* YbV4O8 (No. 14): HSE06 computed band gap 0.82 eV
* SrYScTe4 (No. 10): HSE06+D3 computed band gap 0.82 eV
* Cd2Ge2SbP3 (No. 5): HSE06 computed band gap 1.08 eV
* Cd5Te4Se (P3m1): HSE06 computed band gap 1.17 eV [experiment: Cd5Te4Se (alloy, F-43m): band gap = 1.43 eV (photoluminescence)]
* InSbS3 (No. 36): HSE06 computed band gap 1.09 eV
* ordered Cd0.2Zn0.8Te (No. 156): G0W0 with spin-orbit coupling computed band gap 1.85 eV
* ordered PbTe0.5S0.5 (No. 166): HSE06 computed band gap 0.96 eV
* Ca3Ga2Si3O12 garnet: HSE06 computed band gap 6.44 eV
* Y3WO7 (C2221): HSE06 computed band gap 1.34 eV
* CdAlSbTe (No. 160): G0W0 with spin-orbit coupling computed band gap 1.74 eV
* K2InBi (No. 57): r²SCAN+rVV10 computed band gap 0.00 eV
* Th2AsON (No. 156): HSE06 computed band gap 1.52 eV
* Zr2PbC (No. 194): PBEsol computed band gap 0.00 eV
* wadeite-type Rb2SnSi3O9: HSE06 computed band gap 5.91 eV
* yttrium metaborate (No. 72): HSE06 computed band gap 6.93 eV
* paulmooreite (Pb2As2O5): DD-r²SCANH with spin-orbit coupling computed band gap 4.46 eV